When GaBNSb (No. 156) is calculated with DFT-r2SCAN, the atomic volume is 15.2 Å³ per atom.
We ran revTPSS on LiYSe<sub>2</sub> (No. 166) and found that its hole effective mass (harmonic mean over directions) is 0.609 m₀.
We ran SevenNet-0 (machine-learned potential) on BaSnZr<sub>2</sub>O<sub>6</sub> (No. 123) and found that its atomic volume is 15.1 Å³ per atom.
When hexagonal diamond silicon (+1% (10-10) biaxial strain) is calculated with PET-OMAD-S (machine-learned potential), the atomic volume is 20.3 Å³ per atom. Measurements on unstrained Si (Fd-3m) find a volume of 20.02 Å³/atom (298 K, diffraction).
We ran DFT-r2SCAN on LiPdGa2 (Fm-3m) (+0.8% biaxial strain in the (001) plane) and found that its atomic volume is 14.3 Å³ per atom. Experimentally, unstrained LiPdGa2 (Fm-3m) has a volume of 13.87 Å³/atom (diffraction).
When beta-molybdenum diboride (No. 166) is calculated with PET-OMat-S (machine-learned potential), the enthalpy of formation is -0.44 eV/atom. Measurements on MoB2 (phase not stated) find a formation enthalpy of -23 kcal/mol (298 K).
We ran MACE-MPA-0+D3(BJ) (machine-learned potential) on MgZnO<sub>2</sub> (No. 166) and found that its structural energy difference relative to the P-6m2 form is -27.64 meV atom⁻¹.
We ran DFT (LDA) on HfZrSi<sub>2</sub>O<sub>8</sub> (No. 119) (remark: doubtful: it includes the strain energy of another functional's geometry) and found that its enthalpy of formation is -3.59 eV/atom.
When MgCdTe2 (P-4m2) is calculated with PET-OMAD-S (machine-learned potential), the atomic volume is 33.8 Å³ per atom.
We ran DFT (LDA) on Hf<sub>4</sub>SO<sub>7</sub> (No. 1) (-2% strain applied along the [010] axis) (remark: doubtful) and found that its hole effective mass (harmonic mean over directions) is 1.843 m₀.
When SnGe<sub>3</sub> (No. 160) is calculated with DFT (LDA), the density of states N(E) averaged over approximately E<sub>F</sub> ± 0.2 eV is 0.042 states/eV per atom.
When yttrium chloride (No. 176) (-2.4% strain applied along the [0001] axis) is calculated with DFT-PBEsol, the atomic volume is 23.1 Å³ per atom. As measured, unstrained YCl3 (C2/m) has a volume of 31.05 Å³/atom (diffraction).